V7Rh in Im-3m was studied in LDA, where its VRH Poisson's ratio equals 0.400.
Within rVV10, Pt3Mn4Cu intermetallic in No. 139 (at 15 GPa) is found to have an electronic DOS in a window of about ±0.2 eV centered on the Fermi energy of 1.121 states/eV per atom, a spin polarization ratio near the Fermi energy of 25.67 % and a maximum site-projected spin moment of 2.303 μB.
IrCu6 in Fmmm was studied in r²SCAN, where its formation enthalpy equals 0.10 eV per atom.
In experiments on C26H10F4S4 (P21/c), the volume is 11.46 Å³/atom (113 K, diffraction). Within rev-vdW-DF2, C26H10F4S4 in No. 14 is found to have a volume of 11.2 Å3/atom.
Within GGA-PBEsol, ScMnPd4 intermetallic in No. 216 is found to have a formation enthalpy of -0.34 eV per atom.
the cesium mercury telluride Cs2Hg2Te3 in No. 12 was studied in HSE06, where its calculated E_g^dir equals 0.971 eV.
CoPd2 intermetallic in No. 63 (spins 90° spiral) was studied in LDA, where its net magnetization equals 0.00 Bohr magnetons per atom.
Within r²SCAN, W6PtRh intermetallic in No. 123 (at 4.5 GPa) is found to have a volume of 15.3 Å3/atom.
Within GGA-PBEsol, V5Au7 intermetallic in No. 12 is found to have an average nearest-neighbor distance at the 12-coordinate Au site of 2.799 angstrom.
the lead tin mercury sulfide Pb2Sn2HgS5 in No. 8 (Cm order with 62% unlike pairs) was studied in mBEEF (remark: doubtful: it includes the strain energy of another functional's geometry), where its energy relative to the Cm ordering with 14% unlike pairs equals -1.597 meV/atom.
Within r²SCAN, CdHgOTe in No. 81 (+1.5% biaxial strain in the (001) plane, other dimensions held) is found to have an average nearest-neighbor distance of 2.413 angstrom, a distance from cadmium to the closest atom in its first coordination shell of 2.219 angstrom and a longest Cd bond length in the first coordination shell of 2.251 angstrom.
orthorhombic cesium lead bromide was studied in SOGGA11-X, where its absorption edge at α = 10 μm⁻¹ equals 6.092 eV, its R at 589 nm equals 9.104 %, its refractive index at 589 nm equals 1.864, its imaginary refractive index (589 nm) equals 0.000, its refractive index at 193 nm equals 2.907 and its imaginary refractive index (193 nm) equals 0.542.
Within vdW-DF-cx, La9Ir2Sn3 intermetallic in No. 164 is found to have an electronic DOS in a window of about ±0.4 eV centered on the Fermi energy of 0.972 states/eV per atom.
the sodium lithium manganese oxide Na12Li2Mn2O9 in No. 147 was studied in PBE+U, where its net magnetization equals 0.40 Bohr magnetons per atom.
Within GGA-PBEsol, the strontium copper zirconium selenide Sr2Cu2ZrSe5 in No. 12 (+3% uniaxial strain along [010]) is found to have a volume of 22.8 Å3/atom.
Within MACE-MPA-0 (machine-learned potential), the strontium lead cobalt carbide SrPbCo4C4 in No. 97 is found to have a lowest zone-center optical phonon frequency (negative if imaginary) of -26.88 cm^-1.
Within DD-RSH-CAM, ordered CdAl0.5In1.5Se4 in No. 166 is found to have a calculated band gap E_g of 1.56 eV.
Within HSE06, ordered In0.5Al0.5Te in No. 8 is found to have a formation enthalpy of -0.46 eV per atom.
epsilon-iron monosilicide (at 8 GPa) was studied in LDA, where its volume equals 10.1 Å3/atom.
As measured, unstrained YC2 (CaC2 type (C11a), body-centred tetragonal, I4/mmm) has a band gap of 0 eV (a metal, no gap). CaC2-type yttrium dicarbide (+2% uniaxial strain along [110], other dimensions held) was studied in HSE06, where its calculated band gap E_g equals 0.00 eV.
Within GGA-PBEsol, Ti4VGe3 in I4/mcm (+2.4% uniaxial strain along [110]) is found to have an electronic DOS in a window of about ±0.4 eV centered on the Fermi energy of 0.893 states/eV per atom, a strain energy of 7.232 meV/atom and an applied uniaxial stress (σ > 0 for tension) of 6.438 GPa.
MgTaCo6 in P4/mmm was studied in EAM (force field), where its Hill-averaged shear modulus G_H equals 60.63 GPa, its VRH Young's modulus equals 162.9 GPa, its second-order elastic constant C11 equals 219.0 GPa, its second-order elastic constant C12 equals 159.2 GPa, its second-order elastic constant C13 equals 147.9 GPa and its second-order elastic constant C33 equals 212.3 GPa.
C5H4N2O3S2 in No. 2 (at 4 GPa) was studied in HISS, where its calculated E_g^dir equals 3.468 eV and its direction-averaged hole mass m_h (harmonic mean) equals 1.399 mₑ.
SrPdSn3 intermetallic in No. 107 was studied in PET-OMat-S (machine-learned potential), where its formation enthalpy equals -0.58 eV per atom.